{"compound": "Cr4Mo", "space_group": "I4/m", "method": "MACE-MPA-0 (machine-learned potential)", "volume [Å³ per atom]": 12.7}
{"compound": "Ge5Sn", "space_group": "P63mc", "system": "bismuth atom occupying a germanium lattice site (site 4 of 5), on 1 of 40 sublattice sites", "method": "r2SCAN+rVV10", "remark": "doubtful", "substitution energy [eV]": 0.91}
{"compound": "Fr2H2Pt", "space_group": "I4/mmm", "system": "palladium atom occupying a platinum lattice site, on 1 of 5 sublattice sites", "method": "PET-MAD-S 1.6+D3(BJ) (machine-learned potential)", "substitution energy [eV]": 0.50}
{"compound": "Pd2AgSn", "space_group": "P4/mmm", "system": "neutral He interstitial, 32-atom cell", "method": "DFT-r2SCAN", "density of states within about 0.4 eV of the Fermi level [states/eV per atom]": 0.437}
{"compound": "Nb2Ni6Ta5", "system": "(10-11) slab, thickness: approx. 8 Å, indexing: ordered cell, substitution: V for outermost Nb", "method": "DFT-HSE06", "work function [eV]": 4.44}
{"compound": "LuFe2Si2", "space_group": "I4/mmm", "system": "neutral Fe vacancy, 25-atom cell, from the pure elements", "method": "MACE-MPA-0 (machine-learned potential)", "defect formation energy [eV]": 1.41}
{"compound": "V2Ir3Zn", "space_group": "P4/mmm", "system": "neutral Zn-on-V antisite, 24-atom cell", "method": "DFT-PBEsol", "density of states within about 0.4 eV of the Fermi level [states/eV per atom]": 0.738}
{"compound": "InGa4AlSb6", "space_group": "Cm", "system": "neutral Sb vacancy (site 2 of 4), 36-atom cell, from the pure elements", "method": "r2SCAN+D4+SOC", "remark": "doubtful: it includes the strain energy of another functional's geometry", "defect formation energy [eV]": 3.50}
{"compound": "TaCrB4", "space_group": "P6/mmm", "system": "(11-20) surface, 4.6 Å film", "method": "DFT-HSE06", "remark": "doubtful: the result may owe much to the strain of another method's geometry", "net moment [μB per atom]": 0.25}
{"compound": "Mg2CdZnSe4", "space_group": "I-42m", "system": "As substituting for Se, 1 in 16", "method": "DFT-r2SCAN", "remark": "doubtful", "substitution energy [eV]": 2.69}
{"compound": "InAl2AsSb2", "space_group": "Imm2", "system": "(010) surface, 6.5 Å film", "method": "WC", "computed band gap [eV]": 0.15}
{"compound": "I5In2Tl3", "space_group": "C2/m", "system": "(1 0 0) facet, t_film = 14.0 Å", "method": "DFT (LDA)", "remark": "doubtful: the cells may differ in a second way, such as a distortion that only some of them made, so their differences needn't come from the stated change", "ionization potential [eV]": 5.61}
{"compound": "Ba3Fe2O9Ti", "space_group": "P-3m1", "system": "zinc atom occupying an iron lattice site (site 3 of 3), on 1 of 4 sublattice sites", "method": "HSEsol", "remark": "doubtful", "computed widest gap near the Fermi level [eV]": 1.601, "computed gap between filled and empty levels [eV]": 1.601}
{"compound": "Co7Pt", "space_group": "Fm-3m", "method": "SCAN", "net moment [μB per atom]": 1.69}
{"compound": "trirutile NiO6Ta2", "method": "DFT-HSE06", "computed widest gap near the Fermi level [eV]": 4.367, "computed gap between filled and empty levels [eV]": 4.367, "largest spin moment on one atom [μB]": 1.759, "measured": "ordered moment 1.93 μB (tri-rutile, for Ni, 2 K, neutron powder diffraction)"}
{"compound": "Nb2O7Sr3", "space_group": "I4/mmm", "system": "neutral niobium vacancy defect, periodic cell with 24 atoms", "method": "DFT-r2SCAN", "mean outward shift of the defect site's first shell of neighbours [Å]": 0.130, "largest shift of a host atom [Å]": 0.376}
{"compound": "ordered TiNiGe0.75Si1.25", "space_group": "Pm", "system": "platinum atom occupying a nickel lattice site (site 1 of 4), on 1 of 8 sublattice sites", "method": "vdW-DF2", "density of states within about 0.4 eV of the Fermi level [states/eV per atom]": 0.674}
{"compound": "BaMoF6", "space_group": "R-3m", "system": "(11-20) surface, 3.7 Å film", "method": "DFT-HSE06", "electron affinity [eV]": 4.14}
{"compound": "NbV3Au2", "space_group": "Amm2", "method": "PET-OMat-S (machine-learned potential)", "transverse speed of sound in a polycrystal [km/s]": 1.977, "elastic Debye temperature [K]": 265.6}
{"compound": "In2Pt9W", "space_group": "P4/mmm", "system": "neutral platinum vacancy defect (site 2 of 4), 24-atom supercell, elemental reference states", "method": "AM05", "remark": "doubtful: it includes the strain energy of another functional's geometry", "defect formation energy [eV]": 1.05}
{"compound": "perovskite LaO3Y", "system": "(0 0 1) facet, t_film = 5.8 Å", "method": "DFT-r2SCAN", "electron affinity [eV]": 1.89}
{"compound": "LaCoSb2", "space_group": "P4/nmm", "method": "DFT-HSE06", "remark": "doubtful: it includes the strain energy of another functional's geometry", "energy of formation [eV per atom]": -0.84}
{"compound": "AlB2-type B2Sc", "method": "DFT-r2SCAN", "density of states within about 0.4 eV of the Fermi level [states/eV per atom]": 0.273}
{"compound": "CoFe6Pt", "space_group": "I4/mmm", "system": "gallium atom occupying a platinum lattice site, on 1 of 4 sublattice sites", "method": "DFT-r2SCAN", "density of states within about 0.4 eV of the Fermi level [states/eV per atom]": 0.432, "spin polarisation near the Fermi level [%]": -38.33, "net spin moment of the cell [μB]": 75.93, "largest spin moment on one atom [μB]": 3.034}